Simulation summary

Pt$_3$Ni$_5$ (I$\bar{4}$m2, #119) / PET-OMat-S (machine-learned potential) (remark: without LO-TO splitting) / highest phonon wavenumber at q = 0 (without LO–TO splitting) 246 cm-1
SrVF6 (Fm-3m) / PET-OMat-S (machine-learned potential) (remark: without LO-TO splitting) / highest phonon wavenumber at q = 0 (without LO–TO splitting) 611 cm-1
RhPtNiGa (F-43m) / PET-OMat-S (machine-learned potential) (remark: without LO-TO splitting) / highest phonon wavenumber at q = 0 (without LO–TO splitting) 205 cm-1
ZrGeO$_4$ (Cmmm, #65) / DFT (r2SCAN) (remark: without LO-TO splitting) / highest phonon wavenumber at q = 0 (without LO–TO splitting) 806 cm-1 [experimental value: ZrGeO4 (I41/a): highest zone-centre phonon = 802 cm⁻¹ (powder, Raman spectroscopy)]
CaInAsSe (R3m, #160) / DFT (PBEsol) (remark: without LO-TO splitting) / highest phonon wavenumber at q = 0 (without LO–TO splitting) 220 cm-1
Ca$_2$LaPt$_2$PdPb$_3$ (Amm2, #38) / PET-OMat-S (machine-learned potential) (remark: without LO-TO splitting) / highest phonon wavenumber at q = 0 (without LO–TO splitting) 175 cm-1
ScInB$_2$O$_6$ (R$\bar{3}$, #148) / PET-OMat-S (machine-learned potential) (remark: without LO-TO splitting) / highest phonon wavenumber at q = 0 (without LO–TO splitting) 1193 cm-1
YPd$_2$Al$_3$ (P6/mmm, #191) / PET-OMAD-S (machine-learned potential) (remark: without LO-TO splitting) / highest phonon wavenumber at q = 0 (without LO–TO splitting) 450 cm-1
CuFeBi (P4/nmm, #129) / DFT (r2SCAN) (remark: without LO-TO splitting) / highest phonon wavenumber at q = 0 (without LO–TO splitting) 220 cm-1
K3NaAu2As2 (Pm) / DFT (PBEsol) (remark: without LO-TO splitting) / highest phonon wavenumber at q = 0 (without LO–TO splitting) 220 cm-1
Sr$_2$AgBi (P4/mmm, #123), started as P4/mmm (form 1) / PET-OMAD-S (machine-learned potential) (remark: without LO-TO splitting) / highest phonon wavenumber at q = 0 (without LO–TO splitting) 120 cm-1
C9H5N (P-1), at 0.5 GPa / PET-OMat-S+D3(BJ) (machine-learned potential) (remark: without LO-TO splitting) / highest phonon wavenumber at q = 0 (without LO–TO splitting) 3161 cm-1
HfCrNb$_2$C$_4$ (C2/m, #12) / MACE-MPA-0 (machine-learned potential) (remark: without LO-TO splitting) / highest phonon wavenumber at q = 0 (without LO–TO splitting) 676 cm-1
HgBiP (R3m) / hybrid DFT (HSE06) (remark: doubtful: it relaxed to a cell whose proportions differ from the given one's by over 8%; without LO-TO splitting) / highest phonon wavenumber at q = 0 (without LO–TO splitting) 315 cm-1
LaZnAlGaSn (P4mm) / PET-OMAD-S (machine-learned potential) (remark: without LO-TO splitting) / highest phonon wavenumber at q = 0 (without LO–TO splitting) 268 cm-1
Na3Ba3As2Bi (P-62m) / BEEF-vdW (remark: without LO-TO splitting) / highest phonon wavenumber at q = 0 (without LO–TO splitting) 229 cm-1
Zr4B2SbS (P-6m2) / SevenNet-l3i5 (machine-learned potential) (remark: without LO-TO splitting) / highest phonon wavenumber at q = 0 (without LO–TO splitting) 509 cm-1
HgCdSTe (R3m, #160) / SG4 (remark: without LO-TO splitting) / highest phonon wavenumber at q = 0 (without LO–TO splitting) 257 cm-1
ordered In$_{0.5}$Al$_{0.5}$Se (R$\bar{3}$m, #166) / DFT (PBEsol) (remark: without LO-TO splitting) / highest phonon wavenumber at q = 0 (without LO–TO splitting) 335 cm-1
Cd$_3$SnSe$_3$Te (Amm2, #38) / MACE-MPA-0 (machine-learned potential) (remark: without LO-TO splitting) / highest phonon wavenumber at q = 0 (without LO–TO splitting) 135 cm-1
Ru8Ag (I4/mmm) / MACE-MPA-0 (machine-learned potential) (remark: without LO-TO splitting) / highest phonon wavenumber at q = 0 (without LO–TO splitting) 182 cm-1
Ac$_2$SeTeCl$_2$ (P$\bar{3}$m1, #164) / SevenNet-l3i5 (machine-learned potential) (remark: without LO-TO splitting) / highest phonon wavenumber at q = 0 (without LO–TO splitting) 234 cm-1
C$_3$H$_5$AuClN (P2$_1$/m, #11), at 1 GPa / rVV10 (remark: without LO-TO splitting) / highest phonon wavenumber at q = 0 (without LO–TO splitting) 3058 cm-1
Fe$_2$Pt$_3$Co$_7$ (C2/m, #12) / SevenNet-l3i5 (machine-learned potential) (remark: without LO-TO splitting) / highest phonon wavenumber at q = 0 (without LO–TO splitting) 258 cm-1